Calculated properties

| Crystal | Space group | System | Method | Remark | V/N [Å³ per atom] | measured |
|---|---|---|---|---|---|---|
| Ga3AlO4F4 | P-6m2, #187 | - | LDA | - | 11 | - |
| ScHfZnIn | P4mm | - | r2SCAN | - | 20 | - |
| InCdWF6 | P312, #149 | - | r2SCAN | doubtful: two programs disagree under PBEsol | 20 | - |
| Sn4Se3S3 | P2/m, #10 | - | LDA | - | 23 | - |
| Ga2Co2La | I4/mmm, #139 | - | PBEsol | - | 17 | - |
| InAgTe2 | I-42m, #121 | - | PBEsol | - | 33 | InAgTe2 (I-42d): volume = 33.02 Å³/atom (diffraction) |
| Y3AlO | Pm-3m | - | WC | - | 21 | - |
| Ni2TiZrGe4 | P4mm, #99 | P = 20 GPa | r²SCAN+rVV10 | - | 14 | - |
| 2H-WS2 | P63/mmc | - | PET-MAD-S 1.6+D3(BJ) (machine-learned potential) | - | 18 | volume = 17.68 Å³/atom (diffraction) |
| WAlC2 | P3m1 | - | HSE06 | - | 13 | - |
| SrAu2Zn2 | Fmmm | - | BLYP | - | 23 | - |
| MgAg2GeSe2Te2 | C2, #5 | - | LDA | - | 27 | - |
| wurtzite ZnS | P63mc, #186 | - | HISS | - | 20 | volume = 19.81 Å³/atom (diffraction) |
| Nb2TiB4 | Immm, #71 | - | HSE06 | - | 10 | - |
| AlNi | Pmmn, #59 | - | r2SCAN | - | 12 | AlNi (Pm-3m): volume = 11.96 Å³/atom (diffraction) |
| half-Heusler PtScSb | F-43m, #216 | - | r2SCAN | - | 21 | - |
| Zn2PtNi3La4 | Cm, #8 | - | PBEsol | - | 20 | - |
| RhFeBaP2 | I-4m2, #119 | +0.5% axial strain in the [001] direction | PBEsol | - | 18 | - |
| InAl4NPAs3 | Cm, #8 | - | LC-ωPBE | - | 20 | - |
| NiSrTeO6 | P312, #149 | +3.6% biaxial strain parallel to (0001) | PBEsol | - | 14 | - |
| PbCl4 | I-42m | - | HSE06+D3 | - | 35 | PbCl4 (C2/c): volume = 30.40 Å³/atom (150 K, diffraction) |
| Ti3In | I4/mmm | +1% uniaxial strain along [001] | PBEsol | - | 18 | - |
| Nb2Pb2O7 | Cmc21, #36 | - | HISS | - | 14 | - |
| La2Sr2O2S3 | C2/m, #12 | - | LDA | - | 24 | - |
| W3Te5S | Cm, #8 | - | optB88-vdW | - | 26 | - |
| Li2TeI4Br2 | C2, #5 | - | MACE-MPA-0+D3(BJ) (machine-learned potential) | - | 33 | - |
| In5P3Sb2 | R3m, #160 | - | optB88-vdW | - | 31 | - |
| Ir2P2TeS | P21 | - | HSE06 | - | 17 | - |
| AlInCl6 | C2, #5 | +0.5% biaxial strain parallel to (001) | HSE06+D3 | - | 26 | - |
| Au3Ca2Si | R-3m, #166 | - | r2SCAN | - | 20 | - |
| W2Ta5 | R-3m, #166 | - | vdW-DF2 | - | 19 | - |
| In4S2Te3Se | P1, #1 | +1% biaxial strain parallel to (010) | HSE06 | - | 34 | - |